First-principles data

hexagonal BN, P63/mmc symmetry prior to optimization; r²SCAN+rVV10; lattice parameter along the a axis 2.502 angstrom; c-axis length 6.462 angstrom; density 2.352 g cm⁻³; average nearest-neighbor distance ⟨d$_{NN}$⟩ 1.445 angstrom; smallest separation between any boron atom and another atom 1.445 angstrom [experiment: a = 2.507 Å (hexagonal, h-BN, 297 K), density = 2.3 g/cm³ (hexagonal)]
Al$_{2}$In$_{4}$PSb$_{5}$ in P3m1, No. 156; HSE06; computed band gap 0.00 eV
W$_{2}$Nb$_{3}$ in I4/mmm, No. 139; HSE06; computed band gap 0.00 eV
CuLu$_{3}$O$_{6}$ in P$\bar{1}$, No. 2, ε = +3% along [100], all other strain components zero; PBEsol; lowest Γ-point phonon frequency excluding acoustic modes (imaginary reported as negative) 71.49 1/cm
Ga$_{2}$SrTe$_{4}$ in Cccm, No. 66; PET-OMat-S (machine-learned potential); lowest Γ-point phonon frequency excluding acoustic modes (imaginary reported as negative) 30.26 1/cm
PbSnNb$_{10}$ in C2/m, No. 12, uniaxial [100] strain of -0.75%; PBEsol; computed band gap 0.00 eV
ordered In$_{0.6}$Al$_{0.4}$As$_{0.6}$Sb$_{0.4}$ in R3m, No. 160, biaxial ε$_{∥}$ = -1.5%, (10$\bar{1}$0) plane; r2SCAN; lattice parameter along the a axis 4.351 angstrom; c-axis length 52.41 angstrom; density 5.093 g cm⁻³; average nearest-neighbor distance ⟨d$_{NN}$⟩ 2.586 angstrom; minimum first-shell distance around As 2.435 angstrom; distance from arsenic to the furthest atom in its first coordination sphere 2.645 angstrom
CaF$_{2}$ in Pnnm, No. 58; PBEsol+D3; energy relative to the fluorite phase 114.8 meV per atom
Zn$_{2}$Ba$_{2}$AsSbF$_{2}$ in P4mm, No. 99, ε = -1.5% along [100], all other strain components zero; PBEsol; computed band gap 0.00 eV
Pt$_{2}$Mo in I4/mmm, No. 139; HSE06; average volume per atom 15.3 Å^3/atom [experiment: Pt2Mo (Immm): volume = 14.77 Å³/atom (diffraction)]
MnCo2Al4 in R-3m; r²SCAN+rVV10 (remark: not the ground state); net spin moment 0.49 μ_B/atom
ordered PtGe$_{0.5}$Si$_{0.5}$ in Fm$\bar{3}$m, No. 225; MACE-MPA-0 (machine-learned potential); elastic stiffness constant C$_{11}$ 146.0 GPa; elastic stiffness constant C$_{12}$ 167.0 GPa; elastic stiffness constant C$_{44}$ -46.06 GPa
In$_{2}$AuPd in P4/mmm, No. 123, at a pressure of 10 GPa; PBEsol; lowest Γ-point phonon frequency excluding acoustic modes (imaginary reported as negative) 76.96 1/cm
ordered NaMg$_{0.5}$Hg$_{0.5}$F$_{3}$ in R3, No. 146; SCAN+rVV10; heat of formation -2.83 eV atom⁻¹
Y2RuCo3 in R-3m; LDA; density of states within about 0.2 eV of the Fermi energy 1.353 states/eV per atom; electron spin polarization in an energy window around E$_{F}$ -25.21 %; max. atomic spin moment m$_{s}$ 0.566 μ_B
Sb$_{2}$SO$_{6}$ in C2/c, No. 15; MACE-MPA-0+D3(BJ) (machine-learned potential); average volume per atom 13.9 Å^3/atom
ordered AgAl$_{0.5}$Ga$_{0.5}$S$_{2}$ in I$\bar{4}$, No. 82; r2SCAN; electron effective mass m* 0.22 m_0
Zn$_{3}$Be$_{2}$Se$_{4}$Te in R3m, No. 160; r²SCANh; computed band gap 2.64 eV
3R-NbS$_{2}$ in R3m, No. 160, +4.5% shear deformation between [11$\bar{2}$0] and [0001]; HSE06+D3(BJ); lowest Γ-point phonon frequency excluding acoustic modes (imaginary reported as negative) 233.6 1/cm
GaB$_{2}$As$_{3}$ in P3m1, No. 156; r2SCAN; density 5.290 g cm⁻³; average nearest-neighbor distance ⟨d$_{NN}$⟩ 2.128 angstrom; lattice parameter along the a axis 3.583 angstrom; c-axis length 8.926 angstrom; mean radius of the first coordination shell around the arsenic site 2.146 angstrom
SnAgZr$_{4}$C$_{2}$ in P$\bar{6}$m2, No. 187; r2SCAN; 300 K lattice-scattering resistivity in the basal plane 33.45 μΩ-cm; electron mean free path (EMFP) at 300 K 4.453 nm
AgCNS in R3m, No. 160, uniaxial [1$\bar{1}$00] strain of +1.5%; PBEsol; energy difference ΔE with respect to the unstrained lattice 0.194 meV per atom; σ (uniaxial, tension positive) 0.194 GPa
Hf$_{2}$N$_{2}$Se in P$\bar{3}$m1, No. 164; HSE06; computed E$_{g}$^dir 2.831 eV
Ti2RuSi2 in Immm; LDA; density of states within about 0.2 eV of the Fermi energy 0.655 states/eV per atom